| Formula | Symmetry | System | lab value | Method | V/N [A^3/atom] |
|---|---|---|---|---|---|
| InAlO₃ | R3m, rhombohedral | - | - | PBEsol+D3(BJ) | 11 |
| TiVGe | I4/mmm, tetragonal | +1% uniaxial strain along [100] | - | MACE-MPA-0 (machine-learned potential) | 15 |
| Hf₃SSe₂Te₃ | P3m1, trigonal | -4.5% biaxial strain in the (0001) plane | - | HSE06+D3(BJ) | 24 |
| K₂Ca₂BiAs | P4mm, tetragonal | +0.75% biaxial strain in the (001) plane | - | GGA-PBEsol | 36 |
| AlGaS2F2 | Pm | - | - | r2SCAN+rVV10 | 19 |
| carborundum | P4₂/mnm, tetragonal | -2% uniaxial strain along [100] | unstrained SiC (R3m): volume = 10.36 Å³/atom (diffraction) | r2SCAN meta-GGA | 11 |
| Rb₄K₄Se₃S | Pm, monoclinic | - | - | HSE06 hybrid DFT | 36 |
| La₂RuGe | Amm2, orthorhombic | - | - | rMS-RPBEl | 25 |
| MgSc2Ir | P4/mmm | - | - | SCAN+rVV10 | 20 |
| MgScNi₄ | F4̄3m, cubic | - | - | rMS-RPBEl | 13 |
| HfAgSi | P6̄m2, hexagonal | - | - | rev-vdW-DF2 | 17 |
| silver tantalate | C2/m, monoclinic | +0.8% biaxial strain in the (010) plane | unstrained AgTaO3 (R3c): volume = 12.10 Å³/atom (diffraction) | r2SCAN meta-GGA | 14 |
| CsCl-type TiRu | - | - | volume = 14.47 Å³/atom (diffraction) | r2SCAN meta-GGA | 14 |
| CuAl₃ | Pm3̄m, cubic | - | - | PET-OMAD-S (machine-learned potential) | 15 |
| Cs₄AuHCl₂ | P2/m, monoclinic | - | - | PBEsol+D3 | 40 |
| cadmium metagermanate | R3̄c, rhombohedral | - | CdGeO3 (C2/c): volume = 13.41 Å³/atom (diffraction) | WC | 11 |